When K3NaOs2O9 (P63/mmc) is calculated with r2SCAN, the density is 4.99 g/cm³, the energy above competing phases is -21 meV/atom, the cohesive energy is 4.57 eV/atom and the states at Fermi level is 0.23 per eV per atom.
When Tl2AgCoF6 (Fm-3m, no. 225) is calculated with r2SCAN, the magnetic moment is 0.00 μB per atom.
We ran r2SCAN+U on Al2V3Mo7O18 (P1) and found that its magnetic moment is 0.10 μB per atom.
When NaBaPO4 (P3m1, no. 156) is calculated with HSE06, the volume is 14.2 Å³ per atom.
When calcite-type FeBO3 is calculated with r2SCAN, the density is 4.26 g/cm³ and the cohesive energy is 5.99 eV/atom. Measurements on FeBO3 (R-3c) find a density of 4.28 g/cm³ (trigonal, 298 K, X-ray density).
We ran r2SCAN+rVV10 on TaMoTe4 (Pmma) and found that its formation energy is -0.35 eV per atom.
We ran r2SCAN+U on Li5Ti3O8 (P2/m, no. 10) and found that its formation energy is -2.87 eV per atom.
When Th4Ni4Si7 (Cmcm) is calculated with r2SCAN, the largest atomic moment is 0.08 μB, the magnetisation is 0.02 T and the size of the spin polarisation at Fermi level is 2 %.
We ran PBE0 on La6MgZr6F44 (F-43m, no. 216) and found that its formation energy is -4.09 eV per atom.
We ran r2SCAN on Li2PdO2 (I4/mmm, no. 139) and found that its volume is 9.7 Å³ per atom. Measurements on Li2PdO2 (Immm) find a volume of 10.41 Å³/atom (diffraction).
When BeHBO3 (P1, no. 1) is calculated with r2SCAN0, the volume is 6.8 Å³ per atom.
We ran r2SCAN on MgNi2Sn2 (P-3m1) and found that its calculated band gap is 0.00 eV.
We ran r2SCAN on Sr2MnSbO6 (I4/mmm, no. 139) and found that its magnetic moment is 0.00 μB per atom.
We ran r2SCAN+rVV10 on NdPbSb3 (C2/m, no. 12) and found that its density is 7.89 g/cm³, its energy above competing phases is 40 meV/atom and its states at Fermi level is 0.34 per eV per atom.
When Chevrel phase LiMo6Se8 (R-3) is calculated with r2SCAN, the density is 6.44 g/cm³, the energy above competing phases is 19 meV/atom, the cohesive energy is 4.40 eV/atom and the states at Fermi level is 0.59 per eV per atom.
We ran r2SCAN+rVV10 on Bi3O3SF (I4mm, no. 107) and found that its density is 8.87 g/cm³ and its cohesive energy is 3.89 eV/atom.
We ran r2SCAN+U on CaFe3O5 (Cmcm, no. 63) and found that its spin polarisation of a current along its best direction is 0.0 %, its largest altermagnetic splitting is 0.00 eV, its mean altermagnetic splitting is 0.000 eV and its lead of the best altermagnetic order over the best other is -5.3 meV per magnetic atom.
When K8Fe3S8 (C2, no. 5) is calculated with r2SCAN, the density is 2.33 g/cm³ and the cohesive energy is 3.50 eV/atom.
We ran HSE06 on Th2ZrO6 (Imm2, no. 44) and found that its volume is 13.3 Å³ per atom.
We ran PBE on YMgAg (P-62m, no. 189) and found that its magnetic moment is 0.00 μB per atom.
When Rh2Bi3Sb3 (R-3, no. 148) is calculated with PBE, the formation energy is -0.25 eV per atom.
We ran r2SCAN on S2O7I3Cl3 (P1, no. 1) and found that its electronic permittivity by r2SCAN is 3.48.
When HoPt4Au2Tl (I4/mmm, no. 139) is calculated with vdW-DF3-opt2, the density is 18.30 g/cm³, the energy above competing phases is 84 meV/atom and the states at Fermi level is 0.11 per eV per atom.
We ran r2SCAN+rVV10 on chalcopyrite AgInSe2 and found that its shear modulus is 12 GPa and its Young's modulus is 34 GPa.
When Ba2SrAg3P3 (P-62m, no. 189) is calculated with HSEsol, the calculated least direct gap is 0.83 eV, the density is 5.85 g/cm³ and the energy above competing phases is 36 meV/atom.
When NaGaC (P4/nmm, no. 129) is calculated with r2SCAN, the formation energy is 0.51 eV per atom.
When Sr2MnO4 (I4/mmm) is calculated with r2SCAN+rVV10, the magnetic moment is 0.00 μB per atom.
When Sc2CF2 (R-3m, no. 166) is calculated with r2SCAN+rVV10, the volume is 14.2 Å³ per atom.
We ran PBEsol+DMFT at 600 K, paramagnetic on Ni2TeO6 (P312, no. 149) (double counting: following, kelvin: 600) and found that its paramagnet's gap by DMFT is 1.4 eV, its paramagnet's largest lasting local moment along one axis by DMFT is 1.8 μB and its largest instantaneous local moment along one axis by DMFT is 1.87 μB.
When RbLuS2 (P63/mmc, no. 194) is calculated with r2SCAN+rVV10, the magnetic moment is 0.00 μB per atom.
We ran r2SCAN on UTa2C3 (P-3m1, no. 164) and found that its density is 14.40 g/cm³, its cohesive energy is 8.00 eV/atom and its states at Fermi level is 0.619 per eV per atom.
When Cs2CaSnTe4 (I-42m, no. 121) is calculated with r2SCAN+rVV10, the formation energy is -1.11 eV per atom.